Calculated properties

With r2SCAN+rVV10 shifted to the HSE06 gap, we obtain for AgBS₂ (C2/c) a nb(589 nm) of 2.43, a RI at 589 nm (20° from the c axis) of 2.56 and a refractive index n at 10° from [100] (λ = 589 nm) of 2.62.
Calculations on La₃IO₈ (Cmcm) with r2SCAN shifted to the HSE06 gap yield an index of refraction along a at a wavelength of 589 nm of 2.03, a nb(589 nm) of 2.02 and a nc(589 nm) of 2.03.
With r2SCAN shifted to the HSE06 gap + SOC, we obtain for Ba₆Bi₂SbN (P2₁/c) a RI at 589 nm (18° from the c axis) of 3.56, a nb(589 nm) of 3.77 and a refractive index n at 16° from [100] (λ = 589 nm) of 3.75.
With r2SCAN+rVV10 shifted to the HSE06 gap, we obtain for CrNpSe₄ (P2/m) a nb(589 nm) of 3.33, a RI at 589 nm (14° from the c axis) of 3.28 and a refractive index n at 14° from [100] (λ = 589 nm) of 4.24.
With r2SCAN shifted to the HSE06 gap, we obtain for Mg2In3TiS8 (R-3m) an index of refraction at 589 nm for light polarized perpendicular to the c-axis of 2.56 and a nc(589 nm) of 2.77.
Calculations on Na₃AlCr₂S₆ (C2/m) with r2SCAN shifted to the HSE06 gap yield a n(589 nm, E ⊥ ab) of 2.44, an index of refraction along a at a wavelength of 589 nm of 2.75 and a nb(589 nm) of 2.75.
Calculations on C₁₃H₁₅BrNO₅Re (P-1) with r2SCAN+rVV10 shifted to the HSE06 gap yield a RI at 589 nm (24° from the c axis) of 1.81, an index of refraction along a at a wavelength of 589 nm of 1.86 and a refractive index n for 589 nm light polarised nearly perpendicular to (010) of 1.93.
With r2SCAN shifted to the HSE06 gap, we obtain for CsTlZnF₆ (Imma) an index of refraction along a at a wavelength of 589 nm of 1.57, a nb(589 nm) of 1.53 and a nc(589 nm) of 1.54.
Calculations on Mn₂O(PO₄) (P-1) with r2SCAN+U shifted to the HSE06 gap yield a RI at 589 nm (15° from the c axis) of 1.77, a refractive index at 589 nm in a direction 27° from the b axis of 2.09 and a refractive index n at 28° from [100] (λ = 589 nm) of 3.03.
Calculations on K₂TbDyS₄ (P2/m) with r2SCAN+rVV10 shifted to the HSE06 gap yield a n(589 nm, E ⊥ ab) of 2.18, a nb(589 nm) of 2.31 and an index of refraction along a at a wavelength of 589 nm of 2.31.
Calculations on Na₃TbEr₂S₆ (C2/m) with r2SCAN shifted to the HSE06 gap yield a n(589 nm, E ⊥ ab) of 2.22, an index of refraction along a at a wavelength of 589 nm of 2.36 and a nb(589 nm) of 2.36.
With r2SCAN shifted to the HSE06 gap, we obtain for LuNbN2 (P63/mmc) an index of refraction at 589 nm for light polarized perpendicular to the c-axis of 5.35 and a nc(589 nm) of 4.60.
With r2SCAN shifted to the HSE06 gap, we obtain for Li₇Nb₈O₂₄ (P1) a refractive index at 589 nm in a direction 55° from the b axis of 2.23, a refractive index at 589 nm in a direction 35° from the b axis of 2.31 and a RI at 589 nm (3° from the c axis) of 2.32.
Calculations on CsHBr₂ (I4/mcm) with r2SCAN+rVV10 shifted to the HSE06 gap yield an index of refraction at 589 nm for light polarized perpendicular to the c-axis of 1.78 and a nc(589 nm) of 1.64.
Calculations on Sr₄AlNbO₈ (P2₁/c) with r2SCAN shifted to the HSE06 gap yield a refractive index at 589 nm normal to the bc plane of 1.90, a nb(589 nm) of 1.93 and a nc(589 nm) of 1.93.
Calculations on Ca8Mn5Ti3O24 (P4/mmm) with r2SCAN+U shifted to the HSE06 gap yield an index of refraction at 589 nm for light polarized perpendicular to the c-axis of 2.60 and a nc(589 nm) of 2.54.
Calculations on LaMoO4F (P21/c) with r2SCAN shifted to the HSE06 gap yield a refractive index n at 30° from [100] (λ = 589 nm) of 1.92, a RI at 589 nm (52° from the c axis) of 1.96 and a nb(589 nm) of 1.97.
Calculations on C6H10N18O2 (P-1) with r2SCAN+rVV10 shifted to the HSE06 gap yield a RI at 589 nm (42° from the c axis) of 1.54, a refractive index n at 30° from [100] (λ = 589 nm) of 1.86 and a refractive index at 589 nm in a direction 32° from the b axis of 2.05.
In the lab, CdTe (F-43m) shows a refractive index of 2.84 (at 1000 nm, 295 K) and a refractive index of 2.8 (at 1060 nm, 298 K). With r2SCAN+rVV10 shifted to the HSE06 gap, we obtain for CdTe (R-3m) an index of refraction at 589 nm for light polarized perpendicular to the c-axis of 3.03 and a nc(589 nm) of 2.96.
With r2SCAN shifted to the HSE06 gap, we obtain for CsPd2F5 (Imma) an index of refraction along a at a wavelength of 589 nm of 1.78, a nb(589 nm) of 1.89 and a nc(589 nm) of 1.87.
With r2SCAN+rVV10 shifted to the HSE06 gap, we obtain for Rb2AuBr2Cl2 (P-1) a refractive index at 589 nm in a direction 43° from the b axis of 1.39, a RI at 589 nm (39° from the c axis) of 1.67 and a refractive index n at 41° from [100] (λ = 589 nm) of 1.78.
Calculations on C₁₃H₁₂MnN₈ (P-1) with r2SCAN+rVV10 shifted to the HSE06 gap yield a refractive index n at 43° from [100] (λ = 589 nm) of 1.61, a refractive index at 589 nm in a direction 46° from the b axis of 2.12 and a refractive index at 589 nm in a direction 49° from the b axis of 2.23.
With r2SCAN shifted to the HSE06 gap, we obtain for PdAsO4·H2O (C2/c) a nb(589 nm) of 2.13, a RI at 589 nm (32° from the c axis) of 2.24 and a refractive index n at 54° from [100] (λ = 589 nm) of 2.39.
Calculations on K2PbBr4 (Cmmm) with r2SCAN+rVV10 shifted to the HSE06 gap yield an index of refraction along a at a wavelength of 589 nm of 1.82, a nb(589 nm) of 1.85 and a nc(589 nm) of 1.88.